DFT results

1. RbCu3SSe (No. 156): PET-OMAD-S (machine-learned potential) frequency of the lowest Γ-point optical mode (negative values denote imaginary frequencies) 57.94 cm^-1
2. AlB2-type ZrB2: HISS DOS within ~0.4 eV of E_F 0.090 states/eV per atom
3. ordered Ge0.5Si0.5O2 (No. 65), (001) biaxial strain, ε_∥ = -3%, ε_⊥ = 0: PBEsol strain energy per atom 30.20 meV per atom, half-trace of the in-plane stress tensor (compression negative) -20.18 GPa
4. elpasolite K2LiAlH6, under 4.5 GPa: PBEsol mean atomic volume 10.2 Å^3/atom
5. intermetallic Sc2HfIn3 (No. 123): PET-OMAD-S (machine-learned potential) (remark: without LO-TO splitting) highest phonon wavenumber at q = 0 (without LO–TO splitting) 206 cm^-1
6. intermetallic Hf2ZrPb3 (No. 65): HISS calculated bandgap energy 0.00 eV
7. MgAuCuGa (F-43m): BLYP ΔE_f -0.25 eV atom⁻¹
8. MgCd4Te2Se3 (P1): HSE06 calculated direct gap E_g,dir 1.830 eV, m_h* (harmonic average over directions) 0.330 m_0
9. Mg2SeI2 (No. 164): r²SCAN+D3(BJ) (remark: without LO-TO splitting) highest phonon wavenumber at q = 0 (without LO–TO splitting) 316 cm^-1
10. NaRbAu2 (P4/mmm): PBEsol ΔE_f -0.11 eV atom⁻¹
11. intermetallic NbCu5 (No. 65): LDA (remark: doubtful: it includes the strain energy of another functional's geometry) ΔE_f 0.13 eV atom⁻¹
12. In4PAs2Sb (No. 111): PET-OMAD-S (machine-learned potential) mean atomic volume 29.0 Å^3/atom
13. L10 NiFe, +1.5% biaxial strain parallel to (110): LDA net magnetization 1.44 μ_B/atom; vs experimental value: unstrained Fe0.5Ni0.5 (alloy, Fm-3m): saturation moment per atom 1.65 μB (magnetisation)
14. KBa2SbO (No. 123): SCAN mean atomic volume 30.7 Å^3/atom
15. intermetallic La2AuAl7 (No. 99): PET-OMAD-S (machine-learned potential) ΔE_f -0.44 eV atom⁻¹
16. intermetallic W3Ir5 (No. 38): MS2 (remark: doubtful: it includes the strain energy of another functional's geometry) ΔE_f -0.33 eV atom⁻¹
17. intermetallic W3RhAl4 (No. 65): LDA DOS within ~0.2 eV of E_F 0.481 states/eV per atom
18. BaIrZn3 (I4mm): PBEsol DOS within ~0.2 eV of E_F 0.491 states/eV per atom, Hill-averaged shear modulus G_H 12.27 GPa, E_VRH 33.82 GPa, elastic stiffness c11 90.48 GPa, elastic stiffness c12 5.64 GPa, elastic stiffness c13 57.64 GPa
19. Cd3Sc3Sb3SeS2 (Cm), on the lattice of Cd3Sc3As3SeS2: PBEsol (remark: doubtful: the gap is so narrow that the bands may be crossed or inverted) calculated bandgap energy 0.08 eV
20. cadmium zinc indium oxide CdZn2In2O6 (No. 160): r²SCANh calculated direct gap E_g,dir 1.765 eV
21. NaYAs2O7 (No. 5), +1% strain applied along the [100] axis: r2SCAN (remark: without LO-TO splitting) highest phonon wavenumber at q = 0 (without LO–TO splitting) 914 cm^-1
22. cubic GeTe: LDA (remark: doubtful: it includes the strain energy of another functional's geometry) relative energy E_rel (reference: R3m structure) 5.93 meV per atom
23. Fe3Zn (Pm-3m): r²SCAN+SOC net magnetization 1.95 μ_B/atom
24. calcium nickel oxide CaNi4O8 (No. 166), -1% strain applied along the [0001] axis: HISS calculated bandgap energy 2.28 eV
25. intermetallic ZrPt (No. 51): HSE06 calculated bandgap energy 0.00 eV; vs experimental value: ZrPt (A3): band gap 0 eV (a metal, no gap)
26. zirconium ruthenium iron germanide ZrRuFeGe (No. 216): r2SCAN ΔE_f -0.36 eV atom⁻¹
27. V4FeW3 (Im-3m): TASK DOS within ~0.2 eV of E_F 0.439 states/eV per atom
28. tin lead silicide Sn2PbSi (No. 156), lattice fixed to that of Sn2GeSi: BEEF-vdW DOS within ~0.2 eV of E_F 0.184 states/eV per atom
29. 3R-MoSe2, -3% strain applied along the [11-20] axis: rVV10 frequency of the lowest Γ-point optical mode (negative values denote imaginary frequencies) 157.8 cm^-1
30. YRhPO (No. 129): rSCAN ΔE_f -2.27 eV atom⁻¹
31. Ga3As2Sb (No. 156): PBEsol elastic stiffness c44 33.00 GPa, ν_H 0.257, theoretical Vickers hardness (H_v, empirical model) 5.368 GPa, polycrystalline longitudinal sound velocity 4.487 km/s, isotropic aggregate V_S 2.567 km/s, elastic Debye temperature θ_D 291.7 K
32. Pt2Zn2Ga (P-3m1): PBEsol intrinsic resistivity at 300 K 13.3 μΩ cm